Calculated properties

crystal & symmetry & measured & functional & remark & computed band-gap energy [eV] \\
\hline
α-SnS & Pnma & band gap 1.01 eV (powder, diffuse reflectance spectroscopy) & an optimally tuned hybrid with spin-orbit coupling & - & 1.17 \\
monoclinic NbSe2I2 & C2/m & - & r²SCAN+rVV10 & - & 1.16 \\
cubic La3Ga3Al2O12 (lanthanum gallium aluminum oxide) & Ia-3d & - & DFT-HSE06 & - & 5.02 \\
tetragonal MgRh4ZnTe2 (magnesium rhodium zinc telluride) & P4mm & - & DFT-r2SCAN & - & 0.00 \\
Sr4(CN2)N2 & Pnma & - & DFT-HSE06 & - & 2.17 \\
NdTaO4 & C2/c & - & r²SCAN0 & 4f levels left out & 6.82 \\
triclinic Mg8GaTe6Se3 & P1 & - & HSEsol & - & 0.95 \\
BaSr16Zn7W8O48 & P-1 & - & DFT-HSE06 & - & 4.44 \\
monoclinic Sn5B2O13 & P2 & - & DFT-r2SCAN & - & 2.05 \\
TiSnB2O3N2 & P312 & - & DFT-HSE06 & - & 3.27 \\
monoclinic KTlLa2Se4 (potassium thallium lanthanum selenide) & P2/m & - & r²SCAN+rVV10 & - & 1.93 \\
monoclinic Li47TcO23N & Pm & - & DFT-HSE06 & - & 1.86 \\